Computed values

Experimentally, Sm2Ti2O7 (Fd-3m) has an optical gap of 3.8 eV (pyrochlore, powder, 298 K, direct, UV-visible absorption Tauc plot). pyrochlore Sm2Ti2O7 was studied in GGA-PBEsol (remark: 4f levels left out), where its calculated direct band gap equals 2.88 eV.
Within HSE, Bi4 Cr1 O18 Si5 (space group Pm, No. 6) is found to have a calculated direct band gap of 3.82 eV, a mass per unit volume of 5.47 g/cc and a signed distance to the hull of all other phases (positive above) of 29 meV/atom.
Within r²SCAN, Cu1 K1 Na2 O2 (space group I4/mmm, No. 139) is found to have a calculated direct band gap of 2.57 eV.
Pb4SeS3 (space group R-3m) was studied in HSE, where its calculated direct band gap equals 0.85 eV and its calculated E_gap with SO coupling equals 0.33 eV.
Experiment gives Dy1 O4 V1 (I41/amd) a band gap of 3.72 eV (powder, diffuse reflectance) and an optical gap of 3.72 eV (roughly, at an unstated temperature, by diffuse reflectance, on a polycrystal). Dy1 O4 V1 (space group I41/amd, No. 141) was studied in HSE (remark: 4f levels left out), where its calculated direct band gap equals 4.48 eV and its calculated E_gap with SO coupling equals 4.48 eV.
Within HSE, La1 Sc3 Se6 (space group P21/m, No. 11) is found to have a calculated direct band gap of 1.05 eV and a calculated E_gap with SO coupling of 0.99 eV.
Cd1 F7 Hf1 Tl1 (space group Cmcm, No. 63) was studied in PBE0, where its calculated direct band gap equals 7.15 eV and its mass per unit volume equals 6.36 g/cc.
Experimentally, Ga1 O6 Y3 (Cmc21) has a band gap of 5.49 eV (powder, UV-visible absorption). Within HSE, Ga1 O6 Y3 (space group Cmc21, No. 36) is found to have a calculated direct band gap of 5.57 eV and a calculated E_gap with SO coupling of 5.44 eV.